Calculated properties

| Compound | Space group | Case | Method | Remark | Result | expt. |
|---|---|---|---|---|---|---|
| trigonal ordered ZnS0.875Se0.125 | P3m1 | - | DFT (PBE) | - | calculated smallest direct gap 1.812 eV | - |
| trigonal BeZnO2 | P3m1 | +1.5% biaxial strain in the (0001) plane, other dimensions held | DFT (PBE) | - | energy relative to the unstrained cell 3.704 meV/atom; mean in-plane stress, positive in tension 4.355 GPa | - |
| CdZrO3 | Pm-3m | - | r2SCAN meta-GGA | doubtful | density of states within about 0.2 eV of the Fermi level 0.032 states/eV per atom | - |
| c-Si | - | - | r2SCAN meta-GGA | - | energy relative to the lonsdaleite structure -13.08 meV/atom | - |
| IrPt | Pm-3m | - | DFT (PBEsol) | - | volume 14.8 Å³ per atom | - |
| orthorhombic ordered Na2AuSb0.5As0.5 | Amm2 | +1.5% biaxial strain in the (100) plane | HSE06@PBE | - | calculated band gap 0.77 eV | - |
| rhombohedral CuBiPI | R3m | - | DFT (PBEsol) | - | lowest optical phonon at the zone centre (negative if imaginary) 54.04 cm⁻¹ | - |
| cubic ScCo3C | Pm-3m | - | DFT-LDA | doubtful | density of states within about 0.2 eV of the Fermi level 0.304 states/eV per atom | - |
| hexagonal ZrSeTe | P63mc | - | DFT-LDA | - | formation energy -0.99 eV per atom | - |
| cubic Li2CdPb | F-43m | - | r2SCAN meta-GGA | - | lattice constant a 6.907 Å; density 6.723 g/cm³; mean distance to the nearest neighbour 2.991 Å | a = 6.837 Å (diffraction) |
| hexagonal Ti3Al | P63/mmc | -2.25% biaxial strain in the (0001) plane | DFT (PBE) | - | energy relative to the unstrained cell 14.76 meV/atom; mean in-plane stress, positive in tension -5.877 GPa | - |
| trigonal Pb5C3Ge2 | P3m1 | - | WC | - | density of states within about 0.2 eV of the Fermi level 0.293 states/eV per atom | - |
| trigonal PdNiAu2Sn4 | P-3m1 | - | vdW-DF-C09 | - | volume 20.5 Å³ per atom | - |
| In2MnFeO6 | P-6m2 | +3% biaxial strain in the (0001) plane | PET-OMat-S (machine-learned potential) | - | energy relative to the unstrained cell 17.60 meV/atom; mean in-plane stress, positive in tension 7.219 GPa | - |
| cubic HfOS | P213 | - | HSE06@PBE | - | calculated smallest direct gap 4.872 eV | - |
| Sb3S4 | P63/m | - | DFT (PBE) | - | volume 25.7 Å³ per atom | - |